Calculated properties

BiPbCdSb [I2_12_12_1] was studied in PET-OMat-S (machine-learned potential), where its formation energy equals 0.1 eV/atom.
HgBe3S4 [P-43m] (lattice parameters set to Be3HgSe4 values) was studied in HSE06, where its calculated band gap equals 3.0 eV.
PbCoRuO6 [P-31c] was studied in HSE06, where its magnetic moment equals 0.1 μB/atom.
Ag2Sb2MnTe6 [C2/m] was studied in HSE06, where its formation energy equals -0.2 eV/atom.
Co3VB2 [P6/mmm] was studied in PBEsol, where its elastic constant C33 equals 437.1 GPa, its elastic constant C44 equals 200.7 GPa, its Poisson's ratio (Hill average) equals 0.264, its longitudinal speed of sound in a polycrystal equals 8.109 km/s, its transverse speed of sound in a polycrystal equals 4.590 km/s and its elastic Debye temperature equals 724.0 K.
Within LDA, InGa3AsSb3 [Amm2] is found to have a volume of 28 Å³/atom.
In3Cs2I2Br3 [C2/m] was studied in r²SCAN, where its hole mass (harmonic mean over directions) equals 0.897 m_e.
Within r²SCAN, Al4Ni6Rh3Ag3 [Cm] (remark: without LO-TO splitting) is found to have a highest zone-center phonon of 349 cm-1.
Hf5Mn4Cu [P4/mmm] (-2.4% uniaxial strain along [110]) was studied in r²SCAN, where its magnetic moment equals 0.2 μB/atom.
Within SevenNet-0+D3(BJ) (machine-learned potential), Zn2BaCs2Te4 [C2/m] is found to have a shear modulus (Hill average) of 7.31 GPa, a Young's modulus (Hill average) of 18.88 GPa, a Poisson's ratio (Hill average) of 0.292, a longitudinal speed of sound in a polycrystal of 2.212 km/s, a transverse speed of sound in a polycrystal of 1.198 km/s and an elastic Debye temperature of 118.5 K.
barium chromate [I4_1/a] (uniaxial strain ∥ [100]: -1.5%, transverse dimensions constant) was studied in PET-MAD-S 1.6 (machine-learned potential), where its energy relative to the unstrained cell equals 1.129 meV/atom and its uniaxial stress, positive in tension equals -1.562 GPa.
VNa2KSe4 [I-42m] was studied in LDA (remark: doubtful: it includes the strain energy of another functional's geometry), where its formation energy equals -0.9 eV/atom.
Ni2FeTi [I4/mmm] (lattice parameters set to TiFePt2 values) was studied in EAM (force field), where its bulk modulus equals 73 GPa.
Fe4LuBaO7 [I-4] was studied in optB88-vdW, where its density of states within about 0.4 eV of the Fermi level equals 0.524 states/eV per atom, its spin polarisation near the Fermi level equals -91.69 % and its largest spin moment on one atom equals 3.655 μB.
Cu3Li [Pm-3m] was studied in PBEsol, where its volume equals 12 Å³/atom.
Within r²SCAN, Zn2Hg3Mg2Te7 [R3m] ((10-10)-plane biaxial strain: -2.25%) is found to have a volume of 32 Å³/atom.
V2IrNi2Si4 [P3m1] (+2% uniaxial strain along [0001], other dimensions held) was studied in vdW-DF-C09, where its magnetic moment equals 0.2 μB/atom.
Within PBEsol+D3(BJ), Al4Ga4P5As3 [Pmm2] (under an applied pressure of 8 GPa) is found to have an onset of strong absorption (10 per μm) of 2.958 eV, a reflectance at 589 nm of 31.68 %, a refractive index at 589 nm of 3.574, an extinction coefficient at 589 nm of 0.051 and a refractive index at 193 nm of 1.379.
Within PET-OMat-S (machine-learned potential), Zr4NiGa [P4/mcc] (at 12 GPa) is found to have a volume of 18 Å³/atom.
SrB6 [Pm-3m] (-2.25% uniaxial strain along [110], other dimensions held) was studied in r²SCAN, where its calculated band gap equals 0.0 eV. Experimentally, unstrained SrB6 (cubic hexaboride, Pm-3m) has a band gap of 1.15 eV (single crystal, ARPES).
Within PBEsol, HgMgGe2P4 [I-4] is found to have an electron effective mass of 0.10 m_e.
BeCuSe2 [I-42d] (-0.5% uniaxial deformation along [110]) was studied in r²SCAN, where its mean transverse strain equals 0.176 %.
Within SevenNet-l3i5 (machine-learned potential), Ti2LaBaO6 [P4/mmm] is found to have an elastic constant C44 of 80.67 GPa, a Poisson's ratio (Hill average) of 0.284, a longitudinal speed of sound in a polycrystal of 6.656 km/s, a transverse speed of sound in a polycrystal of 3.652 km/s and an elastic Debye temperature of 518.8 K.
Al3Se2 [R-3m] was studied in LDA, where its volume equals 19 Å³/atom.
Within PBEsol, dinickel silicide [Fm-3m] is found to have a lowest optical phonon at the zone centre (negative if imaginary) of 250.5 cm⁻¹.
Sn6Ag4AuCo [P-3m1] was studied in PBEsol, where its formation energy equals 0.0 eV/atom.
Ta3VMoC5 [Cm] was studied in r2SCAN+SOC, where its calculated band gap equals 0.0 eV.
Ba4Au2BiP [Pmmm] was studied in PBEsol, where its volume equals 31 Å³/atom.
Within MACE-MPA-0+D3(BJ) (machine-learned potential), Sn4GeS4Se6 [P3m1] is found to have a bulk modulus of 33 GPa.
Al4Ga2P5As [Cm] ((001)-plane biaxial strain: +3%) was studied in r²SCAN, where its volume equals 22 Å³/atom.
Cu4Au4Ge [I4/mmm] was studied in HSE12s, where its calculated band gap equals 0.0 eV.
Pt3Co [P4/nmm] was studied in PET-OMat-S (machine-learned potential), where its shear modulus (Hill average) equals 65.02 GPa, its Young's modulus (Hill average) equals 177.7 GPa, its elastic constant C11 equals 363.4 GPa, its elastic constant C12 equals 127.1 GPa, its elastic constant C13 equals 186.6 GPa and its elastic constant C33 equals 268.8 GPa.